Crystal & Symmetry & Case & measured & Theory & Remark & Result \\
\hline
Cu3Au-type Cu$_3$Pt & - & -1.2% [001] uniaxial strain & - & r²SCAN & - & resistivity–mean free path product in the basal plane 8.702 10⁻¹⁶ Ω m²; ρ$_0$ × λ (∥ c) 8.464 10⁻¹⁶ Ω m²; elastic strain energy 0.474 meV/atom; uniaxial normal stress (compression negative) -1.012 GPa \\
4H-Ag & P63/mmc & -4.5% biaxial strain in the (0001) plane & unstrained Ag (P63/mmc): volume = 18.04 Å³/atom (diffraction) & r²SCAN & - & cell volume per atom 16.3 Å³/atom \\
rock-salt TiN & Fm-3m & -2% uniaxial strain along [111] & - & GGA-PBEsol & - & resistivity–mean free path product in the basal plane 6.004 10⁻¹⁶ Ω m²; ρ$_0$ × λ (∥ c) 5.694 10⁻¹⁶ Ω m²; elastic strain energy 5.030 meV/atom; uniaxial normal stress (compression negative) -8.835 GPa \\
AlCTiW & P6$_3$mc & - & - & DFT-LDA & - & cell volume per atom 12.9 Å³/atom \\
VP & P63/mmc & - & - & r2SCAN+SOC & - & calculated VBM–CBM gap 0.00 eV \\
ordered W$_{0.6}$Mo$_{0.4}$ & I4/mmm & - & - & GGA-PBEsol & - & phonon contribution to the basal-plane electrical resistivity at room temperature 5.686 μΩ·cm; phonon contribution to the c-axis resistivity at room temperature 5.976 μΩ·cm; total EPC strength λ 0.331; electron mean free path λ (300 K) 14.28 nm \\
α-quartz SiO2 & P3121 & +2% biaxial strain in the (0001) plane, other dimensions held & SiO2 (amorphous): electron mass = 0.5 m_e (film, tunnelling effective mass, thermally grown thin oxide, Fowler-Nordheim tunnelling) & PBE+D3(BJ) & - & conduction-band effective mass 0.51 m₀ \\
CuLi$_2$Sb & F-43m & - & - & GGA-PBEsol & - & calculated minimum direct energy gap 1.041 eV \\
AlCaHSi & P3m1 & biaxially strained by -2% in the (0001) plane & - & HSE06@PBE & - & calculated minimum direct energy gap 1.848 eV \\
ε-TiH2 & I4/mmm & - & - & GGA-PBE & - & density of electronic states g(E) within roughly 0.2 eV on either side of the Fermi level 0.521 states/eV per atom; energy relative to the fluorite phase -0.66 meV/atom \\
rock-salt tantalum carbide & - & - & volume = 11.04 Å³/atom (diffraction) & GGA-PBE & - & cell volume per atom 11.0 Å³/atom \\
ruthenium (Ru) & - & under 9 GPa & Ru (P63/mmc) at ambient pressure: volume = 13.55 Å³/atom (diffraction) & DFT-LDA & - & cell volume per atom 12.7 Å³/atom \\
Al$_2$GaP$_2$Sb & Cm & - & - & GGA-PBEsol & - & conduction-band effective mass 0.34 m₀ \\
ZrTi2NbN4 & P4mm & - & - & GGA-PBEsol & - & density of electronic states g(E) within roughly 0.2 eV on either side of the Fermi level 0.406 states/eV per atom; modulus of rigidity (Hill average) 169.2 GPa; VRH-averaged elastic modulus E 425.3 GPa; C$_{11}$ 504.9 GPa; C$_{12}$ 250.7 GPa; C$_{13}$ 130.1 GPa \\
wurtzite zinc sulfide & P6$_3$mc & under 8 GPa & ZnS (2H, P63mc) at ambient pressure: band gap = 3.91 eV (2 K, gap at Gamma) & GW (G0W0@PBEsol) & - & calculated minimum direct energy gap 3.813 eV \\
beryllium fluoride (BeF$_2$) & Fm-3m & - & - & r²SCAN & doubtful & cell parameter a 4.519 angstrom \\
TiVC2 & P4/mmm & - & - & MS2 & - & density of electronic states g(E) within roughly 0.2 eV on either side of the Fermi level 0.398 states/eV per atom; average v$_F$ 4.685 10⁵ m/s \\
B2 RhY & - & - & volume = 19.77 Å³/atom (diffraction) & r2SCAN+SOC & - & cell volume per atom 20.0 Å³/atom \\
SiTaV & P3m1 & - & - & PET-MAD-S 1.6 (machine-learned potential) & without LO-TO splitting & top zone-centre optical mode 395 cm⁻¹ \\
Al$_2$CNNb$_4$ & P-3m1 & - & - & r²SCAN & - & minimum optical phonon frequency ω$_{min}$ at the Γ point (imaginary modes negative) 85.72 cm⁻¹ \\
lithium antimonide (Li$_3$Sb) & Fm-3m & +0.8% [110] uniaxial strain & - & GGA-PBEsol & - & Poisson's ratio (Voigt–Reuss–Hill average) 0.178; polycrystalline longitudinal sound velocity 4.499 km/s; polycrystalline shear wave velocity 2.817 km/s; θ$_D$ from elastic constants 358.2 K \\
BeS$_2$Zn & P-4m2 & -1.2% [001] uniaxial strain & - & GGA-PBE & - & hole effective mass (harmonic mean over directions) 0.447 m₀; elastic strain energy 0.688 meV/atom; uniaxial normal stress (compression negative) -0.998 GPa \\
cubic BaF2 & Fm-3m & - & - & WC & - & conduction-band effective mass 0.48 m₀ \\
α-Ti & P63/mmc & -0.8% biaxial strain in the (0001) plane & - & GGA-PBEsol & without LO-TO splitting & top zone-centre optical mode 190 cm⁻¹ \\